Within DFT (PBEsol), cubic Ag (Fm-3m, no. 225) (at 4.5 GPa) is found to have a DOS within ~0.2 eV of E_F of 0.257 states/eV per atom, an avg. Fermi velocity v_F of 14.33 10⁵ m/s, a ħω_p (directional average) of 9.339 eV and a (ρλ)_avg over directions of 8.180 10⁻¹⁶ Ω m². Experimentally, Ag (Fm-3m) at ambient pressure has a plasma energy of 9.01 eV (Drude fit by eye to infrared optical constants).